First-principles data

Experiment gives SiSe2 (Ibam) a volume of 28.28 Å³/atom (diffraction).
Q: What does PBEsol+D3 give for silicon(IV) selenide (P-3m1)?
A: The cell volume per atom is 20.6 Å³ per atom.

Task: estimate the r2SCAN+rVV10 result for ordered MoS<sub>0.75</sub>Te<sub>1.25</sub> (Cm).
Answer: min. Te–1NN distance 2.700 angstrom and largest Te–ligand distance in the first coordination shell 2.736 angstrom

Task: estimate the PBEsol result for CeCu2Ge2 (I4/mmm).
Answer: magnetic moment per atom 0.08 Bohr magnetons per atom

Q: What does SCAN give for Zr<sub>4</sub>CN<sub>3</sub> (Cmmm) (uniaxial [001] strain of +2%, laterally clamped)?
A: The density of electronic states g(E) within roughly 0.2 eV on either side of the Fermi level is 0.283 states/eV per atom.

Task: estimate the PBE+D3(BJ) result for ordered W<sub>0.5</sub>Mo<sub>0.5</sub>SSe (Cm) (biaxial ε<sub>∥</sub> = +1.5%, (100) plane).
Answer: harmonic mean of the directional hole effective masses 0.687 m_0, strain energy per atom 6.207 meV/atom and mean in-plane stress σ<sub>∥</sub> (positive = tensile) 3.615 GPa

Task: estimate the PBEsol result for ordered Si<sub>0.5</sub>Ge<sub>0.5</sub> (Pm).
Answer: unit-cell edge length a 6.797 angstrom, lattice parameter b 3.934 angstrom, unit-cell edge length c 6.799 angstrom, theoretical density 3.900 g/cm^3, ⟨d<sub>NN</sub>⟩ 2.385 angstrom and angle β between the conventional lattice vectors a and c 109.4 °

Q: What does PBE give for Pt<sub>2</sub>NiAg<sub>2</sub>Cu<sub>7</sub> (Pmmm) (biaxial ε<sub>∥</sub> = -2.4%, (001) plane)?
A: The cell volume per atom is 13.3 Å³ per atom.

Task: estimate the revPBE result for In<sub>3</sub>PAsSb (Cm).
Answer: theoretical band-gap energy 0.00 eV

Task: estimate the MACE-MPA-0 (machine-learned potential) result for ordered SnHg<sub>2</sub>Se<sub>1.5</sub>Te<sub>1.5</sub> (Cm).
Answer: formation energy per atom -0.18 eV/atom

Q: What does PBE give for Y<sub>3</sub>ScCu<sub>4</sub> (Im-3m) (biaxial ε<sub>∥</sub> = +0.5%, (111) plane)?
A: The density of electronic states g(E) within roughly 0.2 eV on either side of the Fermi level is 0.663 states/eV per atom, the strain energy per atom is 0.443 meV/atom and the mean in-plane stress σ<sub>∥</sub> (positive = tensile) is 0.681 GPa.

Task: estimate the PBEsol result for YSc<sub>2</sub>GaN<sub>4</sub> (I4/mmm).
Answer: theoretical density 5.414 g/cm^3, ⟨d<sub>NN</sub>⟩ 2.173 angstrom, unit-cell edge length a 4.601 angstrom, unit-cell edge length c 8.825 angstrom and mean bond length between the Ga site and its 6 nearest neighbours 2.229 angstrom

Q: What does HSE06@PBE give for CdSnO<sub>2</sub> (P2<sub>1</sub>/m)?
A: The theoretical band-gap energy is 1.21 eV.

Task: estimate the r2SCAN result for Ag2Ga2TeSe3 (Fmm2).
Answer: lowest zone-centre optic mode frequency (negative when imaginary) 30.07 cm-1

Task: estimate the PBE result for Cd2LiGe (F-43m) (at 4.5 GPa).
Answer: density of electronic states g(E) within roughly 0.2 eV on either side of the Fermi level 0.398 states/eV per atom and average v<sub>F</sub> 9.240 10⁵ m/s

Q: What does HSE06@PBE give for an atomically thin sheet of molybdenum(IV) selenide (with the lattice vectors of MoS<sub>2</sub>)?
A: The E<sub>vac</sub> − E<sub>CBM</sub> is 3.43 eV.

Q: What does PBE+D3(BJ) give for Ba<sub>2</sub>PbSnF<sub>8</sub> (P4mm)?
A: The formation energy per atom is -3.14 eV/atom.

In the lab, MgAg (Pm-3m) shows a volume of 16.85 Å³/atom (diffraction).
Q: What does EAM (force field) give for B2 MgAg (Pm-3m)?
A: The cell volume per atom is 19.7 Å³ per atom.

Q: What does PBEsol+D3 give for SrBiO<sub>2</sub>I (Cmcm) (ε_[100] = -1.5%, uniaxial)?
A: The harmonic mean of the directional hole effective masses is 1.637 m_0, the strain energy per atom is 1.596 meV/atom and the longitudinal stress in uniaxial tension (+) or compression (−) is -1.539 GPa.

Task: estimate the PBEsol result for FeCoNi (Imm2) (ε_[100] = +1%, uniaxial).
Answer: theoretical band-gap energy 0.00 eV

Q: What does PET-OMat-S (machine-learned potential) give for ordered Sn<sub>0.5</sub>Ge<sub>1.5</sub>SiN<sub>4</sub> (Imm2) (remark: without LO-TO splitting)?
A: The highest phonon wavenumber at q = 0 (without LO–TO splitting) is 906 cm-1.

Task: estimate the optB86b-vdW result for Ac (Fm-3m).
Answer: cell volume per atom 43.3 Å³ per atom

Q: What does HSE06@PBE give for Hf<sub>2</sub>ZrO<sub>6</sub> (P-3m1) (under 10 GPa pressure)?
A: The theoretical band-gap energy is 5.63 eV.

Task: estimate the PET-OMat-S (machine-learned potential) result for Ca3SiTe (P-6m2).
Answer: cell volume per atom 30.5 Å³ per atom

Experiment gives Cd0.2Zn0.8S (alloy, F-43m) a band gap of 3.25 eV (film, 190 nm, optical absorption).
Q: What does PBE give for ordered Cd<sub>0.2</sub>Zn<sub>0.8</sub>S (I-4m2) (biaxial ε<sub>∥</sub> = +1%, (110) plane)?
A: The theoretical lowest direct bandgap is 1.613 eV.